Simulation summary

1. tetragonal CsPb2Br5: AM05 incompressibility 12 GPa [expt.: bulk modulus = 11.5 GPa (tetragonal layered, high-pressure diffraction)]
2. cementite (iron carbide) [Pnma, no. 62]: revPBE net magnetic moment μ 1.44 Bohr magnetons per atom [expt.: saturation moment per atom = 1.2 μB (cementite, 291 K, average per Fe atom at 18 C)]
3. orthorhombic lanthanum ferrite [Pnma, no. 62]: B3LYP ΔH_f -2.82 eV atom⁻¹ [expt.: formation enthalpy = -1351 kJ/mol (compiled experimental thermochemistry)]
4. Pd2Si [P-62m]: HSE06+D3 net magnetic moment μ 0.00 Bohr magnetons per atom
5. double perovskite tricalcium tungstate: PET-MAD (a learned potential that was trained on r²SCAN), at its own relaxed structure and not DFT's cell volume per atom 12.8 Å³ per atom [expt.: volume = 12.91 Å³/atom (diffraction)]
6. rocksalt rubidium bromide: LDA (remark: without LO-TO splitting) highest phonon wavenumber at q = 0 (without LO–TO splitting) 99 cm-1 [expt.: RbBr (Fm-3m): highest zone-centre phonon = 88 cm⁻¹ (film, far-infrared transmission)]
7. normal spinel magnesium aluminate: vdW-DF3-opt2 cell volume per atom 9.6 Å³ per atom [expt.: volume = 9.87 Å³/atom (diffraction)]
8. Ca2CuO3 [Immm]: r2SCAN ΔH_f -2.42 eV atom⁻¹
9. half-Heusler MnPtSn [F-43m, no. 216]: r²SCAN+D4 ΔH_f -0.55 eV atom⁻¹
10. rock-salt NbC [Fm-3m]: PBE0 elastic tensor component C33 755 GPa, elastic tensor component C44 194 GPa, elastic tensor component C66 194 GPa [expt.: C44 = 150 GPa (rock salt, single crystal)]
11. barite-type barium chromate: vdW-DF-cx unit-cell edge length a 9.050 Å, cell length b 5.496 Å, cell parameter along the c axis 7.285 Å [expt.: a = 9.117, b = 5.526, c = 7.335 Å (powder X-ray diffraction at ambient conditions, on the paper's own axes)]
12. Li3Al2 [R-3m, no. 166]: PBEsol cell volume per atom 15.9 Å³ per atom
13. wurtzite beryllium oxide: MS2 (remark: without LO-TO splitting) highest phonon wavenumber at q = 0 (without LO–TO splitting) 888 cm-1 [expt.: highest zone-centre phonon = 1097 cm⁻¹ (bromellite, Raman)]
14. RbAg2SbS4 [P3221, no. 154]: r²SCAN0 cell volume per atom 26.9 Å³ per atom [expt.: volume = 26.49 Å³/atom (diffraction)]
15. B3 beryllium telluride: rVV10 elastic tensor component C33 94.8 GPa, elastic tensor component C44 48.8 GPa, elastic tensor component C66 48.8 GPa
16. UO [Fm-3m]: r²SCANh cell volume per atom 14.6 Å³ per atom [expt.: volume = 14.89 Å³/atom (diffraction)]